Computed values

PBEsol predicts that ZnReN₂ (space group P6₃/mmc) has an average DOS within approximately ±0.2 eV of the Fermi level of 0.249 states/eV per atom. PBE predicts that La₃InSi (space group Pm-3m) has a ρ of 5.024 g/cm³, an average nearest-neighbour interatomic distance of 3.085 Å, an a-axis length of 5.698 Å and a ⟨dNN⟩ (Si site, 6-fold coordination) of 2.849 Å. LDA+U gives Li₂CoTiO₄ (space group P-1) (remark: doubtful: the gap is so narrow that the bands may be crossed or inverted) a calculated band gap Eg of 0.07 eV. PBEsol gives TiCd₂ (space group P6₃/mmc) an average DOS within approximately ±0.4 eV of the Fermi level of 0.767 states/eV per atom, a spin polarisation near the Fermi level of -5.22 % and a maximum local spin moment of 1.178 Bohr magnetons. PBEsol predicts that AgCuSe (space group Cmcm) (+3.6% shear strain between [001] and [100]) has an energy difference ΔE with respect to the unstrained lattice of 1.071 meV per atom and a shearing stress of 0.510 GPa. GFN1-xTB (tight binding) gives FeSi-type CoSi (-3% biaxial strain parallel to (001)) an average volume per atom of 11.1 Å^3/atom. PBE predicts that rutile SnO₂ has an average volume per atom of 12.8 Å^3/atom. In experiments on it, the volume is 11.92 Å³/atom (diffraction). WC+U gives rutile-type VF₂ (+1% equibiaxial strain in (001), other strain components zero) a net magnetization of 1.00 μB/atom. SevenNet-l3i5 (machine-learned potential) predicts that wurtzite AlP (space group P63mc) has a compression modulus of 85 GPa. Measurements on AlP (F-43m) find a bulk modulus of 95 GPa. LDA gives TiTaVSi₆ (space group P2) an average volume per atom of 13.3 Å^3/atom. r2SCAN gives Al₄PAs₃ (space group Pmm2) a calculated band gap Eg of 1.66 eV. optB88-vdW predicts that MnAu₂ (space group I4/mmm) (remark: doubtful) has a mean magnitude of the group velocity on the Fermi surface of 7.998 10⁵ m/s.